Simulation summary

crystal; space group; system; functional; remark; result; measured
cubic HfAuIn; F-43m; +2% biaxial strain in the (001) plane, other dimensions held; PBE0; -; theoretical lowest direct bandgap 1.709 eV; -
cubic LaInF6; Fm-3m; +2% biaxial strain in the (001) plane; WC; -; V/N 22 Å^3/atom; -
trigonal InGaAlN3; P3m1; -; BLYP; -; CBM effective mass 0.15 m₀; -
trigonal V3PtS3Se5; P3m1; -; rVV10; -; magnetic moment per atom 0.3 μ_B/atom; -
tetragonal AuSbO4; I-4; -; HSEsol; -; CBM effective mass 0.48 m₀; -
tetragonal AgInI4; I-4; -; r2SCAN+rVV10; -; theoretical lowest direct bandgap 2.534 eV; -
tetragonal PdSe; P42/mmc; at 6 GPa; HSE06; doubtful; theoretical band gap 0.3 eV; PdSe (B34, P42/m): band gap = 0.2 eV (polycrystal, thermal gap, n-type)
rhombohedral LiNbO2; R3m; -; evGW@r2SCAN; -; theoretical band gap 2.7 eV; -
cubic CaCu4In; F-43m; +1.5% uniaxial strain along [001], other dimensions held; HSE06; -; frequency of the lowest Γ-point optical mode (negative values denote imaginary frequencies) 94.85 1/cm; -
trigonal KLiPdCl6; P312; -; mBEEF; -; V/N 27 Å^3/atom; -
tetragonal Ag2CoAl3; P4/mmm; on the lattice of Ir2CoAl3; HSE06; -; theoretical band gap 0.0 eV; -
triclinic ordered HgI2Br0.5Cl0.5; P1; -; LDA; -; "harmonic average of the effective mass of holes over crystal directions 1.304 m₀; highest zone-center phonon frequency of the computed cell 244.5 1/cm"; -
K2NiF4-type Ca2SiO4; I4/mmm; +1% biaxial strain in the (100) plane; PBEsol; -; V/N 11 Å^3/atom; unstrained Ca2SiO4 (P21/c): volume = 12.37 Å³/atom (diffraction)
tetragonal PtS; -; -; r2SCAN; -; "cell parameter a 3.496 angstrom; unit-cell parameter c 6.111 angstrom; volumetric mass density 10.10 g cm⁻³; average nearest-neighbor distance 2.322 angstrom; average distance from Pt to its 4 nearest neighbors 2.322 angstrom"; a = 3.47, c = 6.11 Å (cooperite, tetragonal), density = 10.25 g/cm³
tetragonal Ta2RuNi; P4/mmm; -; PBEsol; -; elastic-constant Debye temperature T_D 296.7 K; -
monoclinic LiHClBr; Cm; -; PBEsol; -; "average high-frequency dielectric constant 2.736; orientationally averaged refractive index in the long-wavelength limit 1.654"; -